Simulation summary

rev-vdW-DF2 gives LaFI₂ in R3m, no. 160 a V/N of 31.0 Å³ per atom.
EAM (force field) predicts that CoFe₇ in Fm3̄m, no. 225 has a V/N of 11.7 Å³ per atom.
r2SCAN gives B₂Al₂NP₃ in P3m1, no. 156 (-0.5% [112̄0] uniaxial strain) a V/N of 13.4 Å³ per atom.
r2SCAN predicts that ZrRh6Al in P4/mmm (-2% biaxial strain in the (001) plane) has a V/N of 14.3 Å³ per atom.
optB88-vdW predicts that GaInPAs in P222₁, no. 17 has a V/N of 25.5 Å³ per atom.
MS2 gives SrSnHf₂O₆ in P4/mmm, no. 123 a V/N of 13.8 Å³ per atom.
PET-MAD-S 1.6 (machine-learned potential) gives BaNiPb₂ in Cmcm, no. 63 a V/N of 28.3 Å³ per atom.
LDA gives B2 SrTe (under an applied pressure of 1 GPa) a V/N of 30.7 Å³ per atom.
SevenNet-l3i5 (machine-learned potential) gives ZnAl₂SnO₆ in R3, no. 146 (R3 site ordering, fraction of unlike pairs = 77%) a V/N of 10.2 Å³ per atom.
HSE06 predicts that B-Ta₂O₅ (-3% [100] uniaxial strain) has a V/N of 11.9 Å³ per atom. As measured, unstrained Ta2O5 (Pmmm) has a volume of 12.73 Å³/atom (diffraction).
r2SCAN predicts that ZrIrCuIn in F4̄3m, no. 216 has a V/N of 17.0 Å³ per atom.
PBEsol gives NbMo₃ in Immm, no. 71 a V/N of 15.8 Å³ per atom.
PBEsol gives U₂N₂S in P3̄m1, no. 164 a V/N of 15.5 Å³ per atom.
PBEsol predicts that ordered Mg₀.₂₅Cd₀.₇₅S in R3̄m, no. 166 has a V/N of 19.2 Å³ per atom.
HSE06 predicts that RuAl₂ in I4/mmm, no. 139 (biaxially strained by -0.75% in the (100) plane) has a V/N of 13.5 Å³ per atom.
EAM (force field) predicts that Zr₅Ti₃Co₂Ag₆ in I4mm, no. 107 (under an applied pressure of 2.5 GPa) has a V/N of 17.9 Å³ per atom.
r2SCAN predicts that Mn₃CoPtNi₇ in Pmm2, no. 25 has a V/N of 11.7 Å³ per atom.
SevenNet-l3i5 (machine-learned potential) predicts that Pt₅Cu₇ in Cmmm, no. 65 has a V/N of 13.6 Å³ per atom.
PET-OMat-S+D3(BJ) (machine-learned potential) predicts that SrVI₄ in P2/m, no. 10 has a V/N of 36.9 Å³ per atom.
optB88-vdW gives InCuO in Cmme, no. 67 (under an applied pressure of 2.5 GPa) a V/N of 16.4 Å³ per atom.
PBEsol predicts that WTaSiGe₃ in C2, no. 5 has a V/N of 15.1 Å³ per atom.
optPBE-vdW predicts that Sc₄FeCo in P4/mmm, no. 123 has a V/N of 18.8 Å³ per atom.
SCAN+rVV10 gives ordered In₀.₇₅Al₀.₂₅Sb in P2/m, no. 10 a V/N of 26.5 Å³ per atom.
LAK predicts that Ru₂AgCu₅ in P3m1, no. 156 (+3% [0001] uniaxial strain) has a V/N of 14.0 Å³ per atom.
PBEsol predicts that MgZrO3 in P4mm has a V/N of 13.9 Å³ per atom.
Stillinger-Weber (force field) gives coloradoite (HgTe) (biaxially strained by -2% in the (110) plane) a V/N of 33.0 Å³ per atom. In experiments on unstrained HgTe (F-43m), the volume is 33.85 Å³/atom (diffraction).
r2SCAN predicts that TiNb₅B₃ in R3, no. 146 has a V/N of 14.6 Å³ per atom.
WC predicts that CSi7 in R-3m has a V/N of 18.6 Å³ per atom.
r2SCAN predicts that Mn₃Fe₆Ni₄Pd₂ in P1̄, no. 2 (remark: doubtful) has a V/N of 12.5 Å³ per atom.
SCAN+rVV10 predicts that ordered Zn₀.₅Cd₀.₅O₂ in P2₁/c, no. 14 has a V/N of 10.9 Å³ per atom.
r2SCAN gives V₇Co in Im3̄m, no. 229 a V/N of 12.7 Å³ per atom.
r2SCAN predicts that Cu₂B₂S₃Se in C2, no. 5 (C2 site ordering, fraction of unlike pairs = 42%) has a V/N of 14.7 Å³ per atom.